Simulation summary

Crystal  Symmetry  Case  expt.  Method  Result
HfIn2MgO6  R-3  -  -  hybrid DFT (HSE06)  theoretical smallest direct gap 4.325 eV; hole mass (harmonic mean over directions) 1.583 m_e
β-cristobalite silicon(IV) oxide  I-42d  -  SiO2 (P42/mnm): optical gap = 8.75 eV (single crystal, 290 K, optical absorption threshold)  DD-RSH-CAM  theoretical smallest direct gap 11.23 eV
C4H6N4O3Se2  P-1  at a pressure of 2 GPa  -  SCAN+rVV10  theoretical smallest direct gap 3.289 eV
In2S3 (indium sulphide)  Cc  -  In2S3 (β, I41/amd): smallest direct gap = 2.03 eV (300 K, optical)  CAM-B3LYP  theoretical smallest direct gap 5.375 eV
inverse perovskite Sr3GeO  Pnma  at a pressure of 6 GPa  -  MN12-SX  theoretical smallest direct gap 0.619 eV; median energy of the optical transitions 2.843 eV
ordered Hg0.375Cd0.625S0.875Se0.125  P3m1  -  -  PBE0@PBE  theoretical smallest direct gap 1.596 eV
Li2GeO3 (lithium metagermanate)  Cmc21  -  optical gap = 6.0 eV  hybrid DFT (HSE06)  theoretical smallest direct gap 5.685 eV
chalcopyrite zinc tin antimonide  -  +2.4% [110] uniaxial strain, lateral dimensions fixed  unstrained ZnSnSb2 (I-42d): band gap = 0.4 eV  hybrid DFT (HSE06)  theoretical smallest direct gap 0.311 eV
Ag3BrI2  Imm2  -  -  B3PW91  theoretical smallest direct gap 2.687 eV
SnCdF6  R-3  -  -  MS-B86bl  theoretical smallest direct gap 4.353 eV
cubic caesium lead bromide  Pm-3m  -  -  DFT (r2SCAN)  theoretical smallest direct gap 2.039 eV
AgCNSe  Pnnm  (010) in-plane biaxial strain of +1.2%  -  HSE12  theoretical smallest direct gap 3.454 eV
PbSnS2  Amm2  -  -  hybrid DFT (HSE06)  theoretical smallest direct gap 1.327 eV
CdK2SiTe4  I-42m  (110) in-plane biaxial strain of +3%  -  RS-DDH  theoretical smallest direct gap 2.272 eV
PbMgP2  I-42d  +0.8% strain applied along the [001] axis  -  hybrid DFT (HSE06)  theoretical smallest direct gap 1.155 eV; hole mass (harmonic mean over directions) 0.227 m_e; median energy of the optical transitions 4.122 eV; energy relative to the unstrained cell 0.239 meV/atom; uniaxial stress, positive in tension 0.380 GPa
CsPbCO3H  P-6m2  -  -  HSE06@PBE  theoretical smallest direct gap 1.853 eV